First-principles data

According to PW91, GaSi2 (space group #164) has a ⟨vF⟩ of 11.99 10⁵ m/s.

According to TPSS, rock-salt EuS (space group Fm-3m) (+0.8% uniaxial strain along [111]) has a ⟨vF⟩ of 1.403 10⁵ m/s and a maximum atom-resolved spin moment of 6.404 μB.

At the r²SCAN level, PtPb (space group P63/mmc) (remark: doubtful) shows a ⟨vF⟩ of 8.250 10⁵ m/s.

At the r²SCAN level, S (space group #221) (remark: doubtful) shows a ⟨vF⟩ of 15.56 10⁵ m/s.

At the r²SCAN+rVV10 level, ZrHfN2 (space group P-6m2) (on the lattice of ZrTiN2) (remark: doubtful) shows a ⟨vF⟩ of 5.216 10⁵ m/s.

At the r²SCAN level, Te (space group #12) shows a ⟨vF⟩ of 5.779 10⁵ m/s.

At the r²SCAN+rVV10 level, PtTe2 (space group #164) (+1% (10-10) biaxial strain) (remark: doubtful) shows a ⟨vF⟩ of 5.392 10⁵ m/s.

According to GGA-PBEsol, bcc Al (remark: doubtful) has a ⟨vF⟩ of 15.82 10⁵ m/s.

According to GGA-PBEsol, AuIn3 (space group C2/m) (-2.25% biaxial strain in the (001) plane) (remark: doubtful) has a ⟨vF⟩ of 9.844 10⁵ m/s and an energy difference ΔE with respect to the unstrained lattice of 3.991 meV atom⁻¹.

According to GGA-PBEsol, Au3Sb (space group #187) (remark: doubtful) has a ⟨vF⟩ of 9.689 10⁵ m/s.

According to PBE+D3, Se (space group #12) (at 1 gigapascals) has a ⟨vF⟩ of 6.241 10⁵ m/s.

At the revPBE level, SiSn (space group #164) shows a ⟨vF⟩ of 4.574 10⁵ m/s.

According to LDA, L11 CuNi (space group R-3m) has a ⟨vF⟩ of 3.687 10⁵ m/s.

According to PW91, Eu2SeTe (space group #123) has a ⟨vF⟩ of 1.491 10⁵ m/s and a maximum atom-resolved spin moment of 6.794 μB.

At the revPBE level, PtAu (space group P-6m2) (+0.75% biaxial strain in the (0001) plane) shows a ⟨vF⟩ of 6.755 10⁵ m/s, an energy difference ΔE with respect to the unstrained lattice of 1.551 meV atom⁻¹ and an avg. in-plane stress (+ = tension) of 2.095 GPa.

According to GGA-PBEsol, AgNiAsCl (space group #160) has a ⟨vF⟩ of 2.812 10⁵ m/s.

According to GGA-PBE, L12 Pd3Pt (space group #221) (remark: doubtful) has a ⟨vF⟩ of 2.466 10⁵ m/s.

At the GGA-PBEsol level, CoAgZn2 (space group #123) shows a ⟨vF⟩ of 4.782 10⁵ m/s.

According to r²SCAN, alpha′-Ag3In (space group #221) has a ⟨vF⟩ of 12.67 10⁵ m/s.

At the GGA-PBEsol level, HfMoN2 (space group #187) (at the lattice parameters of HfZrN2) (remark: doubtful) shows a ⟨vF⟩ of 3.311 10⁵ m/s.

According to r²SCAN, L12 Ni3Fe (space group #221) (remark: doubtful) has a ⟨vF⟩ of 3.755 10⁵ m/s.

According to r²SCAN, As (space group #221) has a ⟨vF⟩ of 17.28 10⁵ m/s.

According to GGA-PBEsol, MnFeNi (space group #44) (+1.2% (001) biaxial strain) (remark: doubtful) has a ⟨vF⟩ of 2.171 10⁵ m/s, an energy difference ΔE with respect to the unstrained lattice of 5.218 meV atom⁻¹ and an avg. in-plane stress (+ = tension) of 6.851 GPa.

According to LDA, InGaBi2 (space group P-4m2) has a ⟨vF⟩ of 6.335 10⁵ m/s.

At the GGA-PBE level, HoAs (space group #225) (+3% (110) biaxial strain) (remark: not the ground state) shows a ⟨vF⟩ of 0.309 10⁵ m/s and a maximum atom-resolved spin moment of 3.718 μB.

At the GGA-PBE level, cubic Mn3Ga (space group #225) (remark: not the ground state) shows a ⟨vF⟩ of 1.508 10⁵ m/s and a maximum atom-resolved spin moment of 1.325 μB. In the lab, Mn3Ga (I4/mmm) shows an ordered moment of 3 μB (powder, for Mn, neutron diffraction).

At the LDA level, NaCl-type ZnS shows a ⟨vF⟩ of 4.242 10⁵ m/s.

At the GGA-PBEsol level, θ-CuGa2 (+4.5% (001) biaxial strain) (remark: doubtful) shows a ⟨vF⟩ of 10.48 10⁵ m/s and an energy difference ΔE with respect to the unstrained lattice of 24.93 meV atom⁻¹.

According to r²SCAN+rVV10, AgCuSn (space group P3m1) (on the lattice of AgCuAl) (remark: doubtful) has a ⟨vF⟩ of 10.96 10⁵ m/s.

At the GGA-PBEsol level, Cd2PtZn (space group #123) (-3.6% (001) biaxial strain) (remark: doubtful) shows a ⟨vF⟩ of 9.465 10⁵ m/s and an energy difference ΔE with respect to the unstrained lattice of 16.58 meV atom⁻¹.

According to r²SCAN, AuAl3 (space group #225) has a ⟨vF⟩ of 10.01 10⁵ m/s.

At the GGA-PBEsol level, TlGaBi2 (space group P-4m2) (on the lattice of InGaBi2) shows a ⟨vF⟩ of 6.493 10⁵ m/s.